Q: What does PBEsol give for Ir3Zr2Li3B (space group R3m) (uniaxial [0001] strain of -0.75%)?
A: The lattice parameter a is 5.697 angstrom, the lattice constant c is 13.17 angstrom, the mass density is 10.64 g cm⁻³, the average nearest-neighbor distance is 2.219 angstrom, the shortest bond length from Zr to its first coordination sphere is 2.600 angstrom and the longest center-to-vertex distance in the Zr coordination polyhedron is 2.907 angstrom.

Task: estimate the PBEsol result for Ta2CSi (space group R-3m).
Answer: lattice parameter a 3.111 angstrom, lattice constant c 19.81 angstrom, mass density 12.06 g cm⁻³ and average nearest-neighbor distance 2.311 angstrom

Q: What does PBEsol give for NiPt2Co6Fe5 (space group P4mm) (uniaxial [110] strain of +1.5%)?
A: The lattice parameter a is 2.829 angstrom, the lattice constant c is 20.21 angstrom, the mass density is 11.11 g cm⁻³, the average nearest-neighbor distance is 2.416 angstrom, the shortest bond length from Co to its first coordination sphere is 2.367 angstrom and the longest center-to-vertex distance in the Co coordination polyhedron is 2.829 angstrom.

Q: What does PBE+D3(BJ) give for iridium(IV) selenide (IrSe2) (space group P-3m1) ((0001) biaxial strain, ε = +1.2%)?
A: The lattice parameter a is 3.722 angstrom, the lattice constant c is 4.928 angstrom, the mass density is 9.832 g cm⁻³, the average nearest-neighbor distance is 2.499 angstrom, the shortest bond length from Ir to its first coordination sphere is 2.499 angstrom and the longest center-to-vertex distance in the Ir coordination polyhedron is 2.499 angstrom.

Q: What does PBEsol give for rock-salt lanthanum monophosphide (space group Fm-3m)?
A: The lattice parameter a is 5.981 angstrom, the mass density is 5.274 g cm⁻³, the average nearest-neighbor distance is 2.990 angstrom, the shortest bond length from La to its first coordination sphere is 2.990 angstrom and the longest center-to-vertex distance in the La coordination polyhedron is 2.990 angstrom.
As measured, it has a = 6.02 Å (cubic) and a density of 5.22 g/cm³.

Task: estimate the PBEsol result for Sr2Mn2O5 (space group P4/mmm) (spins ferromagnetic).
Answer: lattice parameter a 5.419 angstrom, lattice constant c 3.707 angstrom, mass density 5.569 g cm⁻³ and average nearest-neighbor distance 2.048 angstrom

Task: estimate the r2SCAN result for gallium monoselenide (GaSe) (space group I4/mcm).
Answer: lattice parameter a 7.792 angstrom, lattice constant c 6.266 angstrom, mass density 5.192 g cm⁻³, average nearest-neighbor distance 2.605 angstrom, shortest bond length from Ga to its first coordination sphere 2.429 angstrom and longest center-to-vertex distance in the Ga coordination polyhedron 3.294 angstrom
As measured, GaSe (hexagonal (lamellar)) has a density of 5.01 g/cm³.

Q: What does PBE give for rutile (titanium(IV) oxide) (P = 5 GPa)?
A: The lattice parameter a is 4.604 angstrom, the lattice constant c is 2.958 angstrom, the mass density is 4.231 g cm⁻³ and the average nearest-neighbor distance is 1.953 angstrom.
Experiment gives TiO2 (rutile, P42/mnm) at ambient pressure a = 4.594 Å and a density of 4.26 g/cm³ (white pigment).